Computed values

* Pb₂HfSnO₆ in P4mm, +0.5% biaxial strain in the (001) plane: PBEsol lattice constant a 4.125 Å, lattice constant c 8.206 Å, density 9.603 g/cm³, mean distance to the nearest neighbour 2.141 Å, shortest distance from Sn to its first shell of neighbours 1.994 Å, longest distance from Sn to its first shell of neighbours 2.092 Å
* orthorhombic CoSb₂, +1% uniaxial strain along [010]: PBEsol volume 19.7 Å³ per atom
* α-NaS: PBE+D4 hole mass (harmonic mean over directions) 1.070 m_e
* anatase-type ZrO₂ in I4₁/amd, +3% uniaxial strain along [001]: PET-OMat-S+D3(BJ) (machine-learned potential) volume 14.5 Å³ per atom; vs expt.: unstrained ZrO2 (P21/c): volume = 11.74 Å³/atom (diffraction)
* Pb₂Si₃C₃Sn₂ in R3m: LDA calculated band gap 0.00 eV
* wurtzite GaAs, -1.5% biaxial strain in the (0001) plane: GFN1-xTB (tight binding) (remark: without LO-TO splitting) highest zone-center phonon 229 cm⁻¹; vs expt.: GaAs (P63mc): highest zone-centre phonon = 267 cm⁻¹ (nanostructure, Raman scattering at room temperature)
* Pb₂ZrHfO₆ in P4/mmm, at 9 GPa: PBE (remark: doubtful) electron effective mass 0.27 electron masses
* Hf2Ni3Ge in P63/mmc: PBE magnetic moment 0.00 μB per atom